Computed values

r²SCAN run on Co2MnSi (Imm2) finished: formation energy = -0.29 eV per atom [measured: Co2MnSi (Fm-3m): formation enthalpy = -169.6 kJ/mol (powder, 298 K, high-temperature direct synthesis calorimetry)]
r²SCAN run on Mg2NiH4 (Imm2) finished: formation energy = -0.26 eV per atom
r²SCAN run on AlZrN2 (R-3m) finished: formation energy = -1.45 eV per atom
r²SCAN run on FePt5 (Cmmm) finished: formation energy = -0.22 eV per atom
HSE06 run on CaGeO3 wollastonite finished: formation energy = -2.40 eV per atom [measured: formation enthalpy = -1285.3 kJ/mol, or -2.6642 eV/atom (triclinic, 298 K)]
r²SCAN run on CoNi3Si4 (P21/m) finished: formation energy = -0.47 eV per atom
r²SCAN+rVV10 run on Rb2LiSb (Cmcm) finished: formation energy = -0.60 eV per atom
r²SCAN run on TlSr2SbO6 (R-3) finished: formation energy = -2.12 eV per atom
r²SCAN run on Ca2NbO4 (Pbam) finished: formation energy = -3.08 eV per atom
r²SCAN run on double perovskite Sr2YOsO6 finished: formation energy = -2.75 eV per atom
r²SCAN run on La3YMn4Si4 (P4mm) finished: formation energy = -0.62 eV per atom
r²SCAN+rVV10 run on NaCl-type HoSe finished: formation energy = -1.99 eV per atom
r²SCAN run on Ti2PdCu2 (P4/nmm) finished: formation energy = -0.32 eV per atom
r²SCAN run on CoSeS (P213) finished: formation energy = -0.38 eV per atom
r²SCAN run on CaCu2O4 (I41/a) finished: formation energy = -1.50 eV per atom
r²SCAN run on YCrN2 (Pnma) finished: formation energy = -1.31 eV per atom
r²SCAN run on Mg3AlN (Pm-3m) finished: formation energy = -0.32 eV per atom
r²SCAN+rVV10 run on Ag3TaS4 (P-43m) finished: formation energy = -0.52 eV per atom
r²SCAN run on MnZnGe (P4/nmm) finished: formation energy = -0.07 eV per atom
r²SCAN run on zinc-blende InSb finished: formation energy = -0.25 eV per atom [measured: formation enthalpy = -30.5 kJ/mol (cubic, 298 K)]
r²SCAN+rVV10 run on kalicinite (KHCO3) finished: formation energy = -1.66 eV per atom [measured: formation enthalpy = -963.2 kJ/mol (298 K)]
r²SCAN run on Na2Se (P63/mmc) finished: formation energy = -1.18 eV per atom [measured: Na2Se (Fm-3m): formation enthalpy = -343.2 kJ/mol]
r²SCAN run on LiPH2Se2 (C2/m) finished: formation energy = -0.45 eV per atom
r²SCAN run on CaCrO4 (I41/amd) finished: formation energy = -2.53 eV per atom [measured: formation enthalpy = -1379 kJ/mol (tetragonal)]